Calculated properties

When zinc-blende MnN (F-43m) is calculated with PBEsol, the electronic DOS in a window of about ±0.2 eV centered on the Fermi energy is 0.578 states/eV per atom, the average Fermi velocity is 1.407 10⁵ m/s, the G$_{Hill}$ is 21.64 GPa, the aggregate Young's modulus Y (VRH) is 63.39 GPa, the C$_{11}$ is 359.1 GPa and the C$_{12}$ is 266.5 GPa.
We ran mBEEF on rhombohedral CaNi$_4$O$_8$ (R$\bar{3}$m) ((0001) plane strained biaxially by +0.5%) (remark: doubtful: the gap is so narrow that the bands may be crossed or inverted) and found that its calculated band gap E$_g$ is 0.11 eV.
We ran MACE-MPA-0+D3(BJ) (machine-learned potential) on Sr6Pb2SO (Fm-3m) and found that its formation energy per atom is -1.32 eV/atom.
When tetragonal TiCu$_4$Al$_3$ (I4/mmm) is calculated with PBEsol (remark: without LO-TO splitting), the highest phonon wavenumber at q = 0 (without LO–TO splitting) is 335 cm⁻¹.
When monoclinic HfTiSe$_2$Te$_2$ (P2/m) (under uniaxial strain of +2% in the [010] direction) is calculated with rVV10, the mean atomic volume is 27.3 Å3/atom.
We ran PET-MAD-S 1.6 (machine-learned potential) on W3VN4 (Pm) (remark: without LO-TO splitting) and found that its highest phonon wavenumber at q = 0 (without LO–TO splitting) is 732 cm⁻¹.
When cubic AlVO$_4$ (aluminium orthovanadate) (F$\bar{4}$3m) (at a pressure of 4.5 GPa) is calculated with GW (G₀W₀@PBE), the calculated E$_g$^dir is 6.954 eV.
When monoclinic CaCoS$_2$O$_8$ (C2/m) is calculated with HSE06, the magnetization M is 0.25 μB per atom.
We ran PET-OMAD-S (machine-learned potential) on trigonal MgHg$_2$S$_3$ (P3m1) and found that its C$_{44}$ is 12.73 GPa, its Poisson's ratio from the Hill-averaged bulk and shear moduli is 0.386, its longitudinal wave speed c$_L$ in a polycrystal is 3.605 km/s, its polycrystalline shear wave velocity is 1.555 km/s and its elastic Debye temperature θ$_D$ is 180.4 K.
When cubic AuSn (Pm$\bar{3}$m) is calculated with r2SCAN, the mean atomic volume is 21.8 Å3/atom. As measured, AuSn (P63/mmc) has a volume of 22.35 Å³/atom (diffraction).
We ran HSE06 on monoclinic RbPBr$_6$ (C2/m) ((001) plane strained biaxially by -1.5%) and found that its lowest ω$_{opt}$(Γ) (< 0 if imaginary) is 25.90 cm⁻¹.
When β-NaFeO2-type magnesium silicon nitride is calculated with MS0, the calculated band gap E$_g$ is 4.86 eV. Measurements on it find a band gap of 5.6 eV (wurtzite-type superstructure, orthorhombic, powder, X-ray absorption and emission spectroscopy).
We ran AM05 on monoclinic Pd$_2$Te$_2$SeS (Pm) and found that its calculated band gap E$_g$ is 0.00 eV.
We ran PBEsol on orthorhombic Sc$_4$CuRuAg$_4$ (Cmmm) and found that its ρ$_{calc}$ is 7.442 g cm⁻³, its average nearest-neighbor distance is 2.805 Å, its cell parameter a is 4.720 Å, its cell length b is 15.54 Å, its cell length c is 4.720 Å and its mean Ru–neighbor distance (8 nearest neighbors) is 2.802 Å.
When Sb2AsS2 (C2/m) (at 2 GPa) is calculated with HSE12s+SOC, the calculated E$_g$^dir is 0.569 eV.
When monoclinic Zn$_5$NiO$_6$ (C2/m) (applied [100]–[010] shear of +4.5%) is calculated with HSE06, the lowest ω$_{opt}$(Γ) (< 0 if imaginary) is 131.2 cm⁻¹.